Simulation summary

zincblende zinc oxide, under uniaxial strain of -1.6% in the [110] direction by HSE → lowest zone-center optical phonon frequency (negative if imaginary) 387.0 cm^-1
Ag2AlAsS4 [P1, no. 1] by GGA-PBEsol (remark: without LO-TO splitting) → top zone-centre optical mode 463 cm^-1
CaF2 (calcium fluoride) [P42/mnm, no. 136] by r²SCAN → density 2.707 g cm⁻³, mean NN distance 2.252 angstrom, lattice constant a 5.177 angstrom, length of lattice vector c 3.575 angstrom, ⟨d⟩ from the F site to its 3 NNs 2.268 angstrom; vs lab value: CaF2 (fluorite, Fm-3m): density = 3.2 g/cm³ (specific gravity)
HfMo5Ge2 [P-4m2] by optB88-vdW → calculated Eg 0.00 eV
Ba3Sr3As2PBr3 [Cm, no. 8], biaxial ε∥ = +1.2%, (010) plane by GGA-PBEsol → calculated Eg 1.21 eV
Ba3NiO4 [R-3c], +1.2% uniaxial strain along [11-20] by HSE → calculated Eg 3.52 eV
Na2HgS2 [I4/mmm, no. 139] by HSE → lattice constant a 4.086 angstrom, length of lattice vector c 15.80 angstrom, density 3.911 g cm⁻³, mean NN distance 2.551 angstrom
Sc2PbHfO6 [R3, no. 146] by r²SCAN → lowest zone-center optical phonon frequency (negative if imaginary) 81.18 cm^-1, ⟨ε∞⟩ 4.958, zero-frequency electronic refractive index (directional average) 2.227, linear birefringence (e-ray index minus o-ray index) -0.061
LaTi2Ga2 [I4/mmm] by r²SCAN → volume per atom 21.4 Å³/atom
ordered KNaSe0.5Te0.5 [P4mm, no. 99] by PET-OMAD-S (machine-learned potential) → volume per atom 31.2 Å³/atom
chalcopyrite MgSnAs2 by PET-OMat-S (machine-learned potential) → volume per atom 28.6 Å³/atom
Ca2AuMg [P4/mmm] by HSE → volume per atom 27.2 Å³/atom
ordered Ge0.75Si0.25 [P-4m2, no. 115], at 6 gigapascals by GGA-PBEsol (remark: doubtful) → directionally averaged lattice thermal conductivity κL at room temperature 40.30 W/(m·K), phonon thermal conductivity perpendicular to the c-axis at room temperature 42.78 W/(m·K), κph ∥ c at room temperature 35.32 W/(m·K), directionally averaged lattice thermal conductivity at room temperature without isotope scattering 45.16 W/(m·K)
SrBeSbH [P3m1, no. 156] by HSE → calculated Eg 1.96 eV
B2 NiMn [Pm-3m, no. 221], uniaxial ε_[001] = +4.5%, ε⊥ = 0 by LAK → total magnetic moment per atom 2.47 μ_B/atom
BaRh2GeAs [I4mm, no. 107] by GGA-PBEsol → volume per atom 20.8 Å³/atom
InGaV2As4 [Amm2] by r²SCAN → volume per atom 24.5 Å³/atom
Sc2Se3 (scandium(III) selenide) [Immm, no. 71], under uniaxial strain of -0.5% in the [010] direction by GGA-PBEsol → volume per atom 23.4 Å³/atom
Ba2Sr2P2O [I4/mmm, no. 139] by GGA-PBEsol → elastic stiffness c13 24.40 GPa, elastic stiffness c33 94.62 GPa, elastic stiffness c44 21.73 GPa, Poisson's ratio (Voigt–Reuss–Hill average) 0.249, aggregate compressional wave velocity VP 4.491 km s⁻¹, speed of sound (shear waves, polycrystal) 2.595 km s⁻¹
BaBiO2Cl [Cmcm, no. 63] by HSE → calculated Eg (direct) 4.375 eV; vs lab value: band gap = 3.71 eV (powder, UV-vis diffuse reflectance)
RaHfO3 [Pm-3m, no. 221] by r²SCAN → lattice constant a 4.218 angstrom, density 10.01 g cm⁻³, mean NN distance 2.284 angstrom
In4GaAsBi4 [Imm2, no. 44], keeping the In4GaAsSb4 lattice by LDA → DOS within ~0.2 eV of EF 0.059 states/eV per atom
InAl3AsBi3 [Amm2, no. 38], keeping the InAl3AsSb3 lattice by r²SCAN → calculated Eg 0.15 eV
ordered ZrSiTe0.5Se0.5 [P4mm, no. 99], biaxial ε∥ = -2%, (110) plane by r²SCAN → volume per atom 20.2 Å³/atom